NbWO4 (I-4m2), +2.4% biaxial strain in the (001) plane; r²SCAN; V/N 11.8 Å³ per atom
In2Ga3AlAs6 (P1), +2.4% biaxial strain in the (001) plane; r²SCAN; V/N 25.5 Å³ per atom
elemental tantalum (Ta) (Im-3m); GGA-PBEsol; bulk modulus B 205 GPa [experiment: bulk modulus 190 GPa (298 K)]
Gd2MnAlO6 (R-3); r²SCAN; net magnetization 1.80 μ_B/atom
ordered Ga0.25Al0.75N (Pm), -3% uniaxial strain along [100], other dimensions held; PBE0@PBE; calculated lowest direct bandgap 5.502 eV [experiment: Ga0.25Al0.75N (alloy, P63mc): band gap 5.2 eV (film, doped, 295 K, photoluminescence)]
ordered Sr0.5Ca0.5F2 (R-3m), +1.5% biaxial strain in the (0001) plane; PET-OMAD-S (machine-learned potential); strain energy 2.475 meV/atom; mean in-plane stress (negative in compression) 1.761 GPa
Hf3Si3N8 (R-3m); PET-OMat-S+D3(BJ) (machine-learned potential); C44 63.15 GPa; Hill-averaged Poisson ratio 0.347; isotropic aggregate V_P 6.452 km s⁻¹; polycrystalline shear wave velocity 3.120 km s⁻¹; θ_D from the mean sound velocity 473.5 K
SmLaRh2Cu2 (Imm2); GGA-PBEsol; V/N 17.3 Å³ per atom
WMoS2Se2 (P-6m2), +3% biaxial strain in the (0001) plane; GFN1-xTB (tight binding) (remark: doubtful: the gap is so narrow that the bands may be crossed or inverted); calculated electronic band gap 0.11 eV [experiment: WMoS2Se2 (alloy, P63/mmc): optical gap 1.74 eV (nanostructure, UV-Vis absorbance)]
germanium (Ge) (Cmcm); GGA-PBE; V/N 25.8 Å³ per atom [experiment: Ge (Fd-3m): volume 22.64 Å³/atom (298 K, diffraction)]
WTiV2Si4 (Pmm2), -0.75% biaxial strain in the (100) plane; GGA-PBEsol; d_max from V to its first coordination shell 3.052 Å; ε_zz (z normal to the (100) plane) 0.976 %
In3Ag5 (Pm); SevenNet-0 (machine-learned potential); VRH shear modulus G 8.91 GPa; VRH Young's modulus 25.56 GPa